AlInTe2 (Cm); DFT-PBEsol; cell volume per atom: 27 Å3/atom
Mg3AuGa3Ge2 (P-62m); DFT-PBEsol; single-crystal elastic constant C33: 132.7 GPa; single-crystal elastic constant C44: 22.36 GPa; Poisson's ratio (Hill): 0.326; longitudinal wave velocity of the polycrystalline aggregate: 4.139 km s⁻¹; v_t (polycrystal): 2.102 km s⁻¹; Debye characteristic temperature from elastic data: 266.7 K
TiRuV2N4 (P3m1); DFT-PBEsol; minimum optical phonon frequency ω_min at the Γ point (imaginary modes negative): 94.73 1/cm
IrCuAl2 (Cmme); DFT-r2SCAN; length of lattice vector a: 5.070 Å; b: 8.055 Å; lattice constant c: 5.206 Å; mass per unit volume: 9.677 g/cc; mean nearest-neighbour distance: 2.542 Å; vs observed: a = 5.065 Å (X-ray powder diffraction, on the paper's own axes)
La2CoRh2Ni (C2/m), uniaxial strain ε = +1.6% along [010]; DFT-r2SCAN; minimum optical phonon frequency ω_min at the Γ point (imaginary modes negative): 83.43 1/cm
Ni3In2Se2 (R-3m); DFT-r2SCAN (remark: without LO-TO splitting); maximum zone-center phonon frequency (no LO-TO splitting): 335 1/cm
Cs5CuSb2 (R-3m); r2SCAN+D3(BJ)-ATM; static k value: 13
Ta2NbV3Mn6 (Cmmm), +1% biaxial strain in the (010) plane; PET-OMat-S (machine-learned potential); E(ε) − E(0): 2.702 meV/atom; average in-plane stress (tensile positive): 3.277 GPa
Mg2Nb2S7 (C2/m); DFT-HSE06; average first-shell bond length around the S site: 2.490 Å
Pd6Ag3AuSn2 (Cm); MACE-MPA-0 (machine-learned potential); formation energy per atom: -0.3 eV atom⁻¹
Sr2GaGe (Amm2), at the lattice parameters of Ca2GaGe; DFT-PBEsol (remark: doubtful); ρ(300 K): 110 uOhm cm
Fe3N2 (I4/mmm), uniaxial strain ε = -0.75% along [100]; rev-vdW-DF2 (remark: not the ground state); calculated E_gap: 0.0 eV
silica (SiO2) (Ibam); HISS; calculated E_g^dir: 8.911 eV; vs observed: SiO2 (P42/mnm): optical gap 8.75 eV (single crystal, 290 K, optical absorption threshold)
LaLuCu2O2S2 (P4mm); DFT-PBEsol; cell volume per atom: 15 Å3/atom
K2BrCl (P-6m2); r2SCAN+D4; static k value: 4
B20 cobalt monosilicide (P213), uniaxial strain ε = +1.5% along [111]; GFN1-xTB (tight binding); cell volume per atom: 12 Å3/atom
Cd3Zn2Te5 (R3m), uniaxial strain ε = +3% along [11-20]; TASK; calculated E_gap: 1.8 eV; vs observed: Zn0.40Cd0.60Te (alloy, F-43m): band gap 1.84 eV (film, 4.5 K, exciton photoluminescence plus binding energy)
Ca2Pt2Ga (C2/m); DFT-HSE06; calculated E_gap: 0.0 eV
Cu3Sn4 (C2/m); DFT-PBEsol; formation energy per atom: 0.0 eV atom⁻¹
Pb2Ge3Si3 (Pm); DFT-r2SCAN; mass per unit volume: 5.832 g/cc; mean nearest-neighbour distance: 2.486 Å; length of lattice vector a: 5.939 Å; b: 4.142 Å; lattice constant c: 8.294 Å; β (conventional cell): 90.33 degrees
Ba2YAuO6 (Fm-3m); DFT-PBEsol; static k value: 20
Sr2SbBr (R-3m); DFT-PBEsol; cell volume per atom: 35 Å3/atom
Ca3Zn2Ga (P4/mmm), +0.5% biaxial strain in the (100) plane; DFT-PBEsol; DOS within ~0.2 eV of E_F: 0.528 states/eV per atom; E(ε) − E(0): 0.198 meV/atom; average in-plane stress (tensile positive): 0.338 GPa
NbNiSn (F-43m); DFT-PBEsol; single-crystal elastic constant C44: 64.71 GPa; Poisson's ratio (Hill): 0.308; longitudinal wave velocity of the polycrystalline aggregate: 5.412 km s⁻¹; v_t (polycrystal): 2.849 km s⁻¹; Debye characteristic temperature from elastic data: 366.0 K
MgAu2GeS4 (I-4); DFT-r2SCAN; directional harmonic mean hole mass ⟨1/m_h*⟩⁻¹: 0.474 m_e; highest Γ-point phonon frequency of the simulation cell: 367.7 1/cm
HfSn5Se12 (C2); DFT-r2SCAN; v_t (polycrystal): 1.190 km s⁻¹; Debye characteristic temperature from elastic data: 119.5 K
Ta3Nb3As3Sb2P (C2); DFT-PBEsol; formation energy per atom: -0.5 eV atom⁻¹
Al4NP2As (Pm); r2SCAN+rVV10 (remark: doubtful: the gap is so narrow that the bands may be inverted); directional harmonic mean hole mass ⟨1/m_h*⟩⁻¹: 0.358 m_e
MgNi2In (P4/mmm); SOGGA; minimum optical phonon frequency ω_min at the Γ point (imaginary modes negative): 94.47 1/cm
MAX-phase Ti2CGe, (10-10) biaxial strain, ε = +1%; DFT-r2SCAN; total EPC strength λ: 0.380; electronic MFP λ_e (T = 300 K): 7.014 nm
BaAgAl6 (P4/mmm); AM05; DOS within ~0.2 eV of E_F: 0.290 states/eV per atom
Zn2GeSiSbP3 (P1); DFT-r2SCAN; directional harmonic mean hole mass ⟨1/m_h*⟩⁻¹: 0.215 m_e